When the fluorite CeO2 (111) surface (6.2 Å thick film) is calculated with hybrid DFT (HSE06), the calculated Eg is 3.56 eV. In experiments on bulk CeO2 (fluorite, Fm-3m), the band gap is 3.25 eV (powder, diffuse reflectance).
We ran hybrid DFT (HSE06) on trigonal SrMg2P2 (P-3m1) and found that its calculated Eg is 2.11 eV.
When a nanosheet of triclinic NiCO5 (P1) (1-layer) is calculated with hybrid DFT (HSE06) (remark: doubtful: the run may have ended in a false, metastable or unconverged electronic or spin state), the calculated Eg is 1.79 eV.
We ran MS-PBEl on tetragonal ordered V2Se0.25S0.75 (I4mm) and found that its calculated Eg is 0.00 eV.
We ran OFR2 on tetragonal Ti4FeNi (P4/mmm) and found that its calculated Eg is 0.00 eV.
We ran hybrid DFT (HSE06) on a (101)-oriented film of Mg2Pt4Pd2B (thickness ≈ 9 Å, indexed as {111} in the underlying cubic cell, Cd substituted for the outermost Mg) and found that its calculated Eg is 0.00 eV.
When a nanosheet of monoclinic Sr2CaI6 (C2/m) (2-layer slab) is calculated with r²SCAN+D3(BJ), the calculated Eg is 4.38 eV.
When the cubic IrPtSi (110) surface (F-43m) (6.0 Å thick film) is calculated with DFT-PBEsol, the calculated Eg is 0.00 eV.
When orthorhombic ordered Ga0.2Al0.8As0.2Sb0.8 (Imm2) is calculated with DFT (r2SCAN), the calculated Eg is 0.96 eV.
When the orthorhombic NbW4Mo2 (100) surface (Fmm2) (7.9 Å thick film) is calculated with DFT-PBEsol, the calculated Eg is 0.00 eV.
We ran optB88-vdW on a (11-20)-oriented film of ScInAl (thickness of about 14 Å, with substitution of the outermost Al by Ga) and found that its calculated Eg is 0.00 eV.
We ran HISS on the tetragonal ordered InAs0.5Sb0.5 (100) surface (P4/nmm) (5.7 Å thick film) and found that its calculated Eg is 0.00 eV. In experiments on InAs0.5Sb0.5 (alloy, zinc blende, F-43m), the band gap is 0.11 eV (film, 5 K, magneto-infrared transmission).
We ran hybrid DFT (HSE06) on the tetragonal Ag2GaBO4 (100) surface (I-4) (4.8 Å thick film) and found that its calculated Eg is 2.30 eV.
When stishovite (SiO2) (P42/mnm) is calculated with HSE06@PBE, the calculated Eg is 7.69 eV. Experiment gives SiO2 (P42/mnm) an optical gap of 8.75 eV (single crystal, 290 K, optical absorption threshold).
We ran HSE03 on the orthorhombic NbFeGe (010) surface (Pnma) (7.6 Å thick film) and found that its calculated Eg is 0.00 eV.
When orthorhombic ordered In0.5Ga0.5Sb (Pmc2_1) is calculated with HISS, the calculated Eg is 0.64 eV. As measured, In0.5Ga0.5Sb (alloy, F-43m) has a band gap of 0.43 eV.
We ran M05-2X on triclinic Cu2HgSiS2TeSe (P1) and found that its calculated Eg is 3.65 eV.
When the trigonal CrFe3Sb4 (10-10) surface (P-3m1) (10.2 Å thick film) is calculated with TM, the calculated Eg is 0.00 eV.
We ran DFT (r2SCAN) on the tetragonal YNbSi (001) surface (I4/mmm) (15.5 Å thick film) and found that its calculated Eg is 0.00 eV.
We ran rVV10 on a nanosheet of orthorhombic HgNO3I (Pnma) (1-layer) and found that its calculated Eg is 2.29 eV.
We ran PBE0-1/3 on monoclinic ordered Mg0.5Zn0.5Te0.125S0.125Se0.75 (Cm) and found that its calculated Eg is 3.60 eV.
When the tetragonal V6Ga2C (101) surface (I4/mmm) (8.8 Å thick film) is calculated with hybrid DFT (HSE06), the calculated Eg is 0.00 eV.
We ran hybrid DFT (HSE06) on monoclinic ordered CdS0.2Te0.6Se0.2 (Cm) and found that its calculated Eg is 0.00 eV.
We ran sX-LDA on trigonal K2Mg2Si2O7 (P-31m) and found that its calculated Eg is 6.67 eV.